DFT results

Rb3TaO8 (I-42m); PET-OMAD-S (machine-learned potential); cell volume per atom 16.5 A^3/atom [experimental value: volume 16.76 Å³/atom (diffraction)]
Zn2SSe (P-4m2); GGA-PBE; cell volume per atom 22.4 A^3/atom
rubidium (Rb) (Im-3m); r2SCAN meta-GGA; cell volume per atom 94.9 A^3/atom [experimental value: volume 88.70 Å³/atom (90 K, diffraction)]
molybdenum phosphide (MoP) (P-6m2); GGA-PBE; cell volume per atom 14.6 A^3/atom [experimental value: volume 14.35 Å³/atom (diffraction)]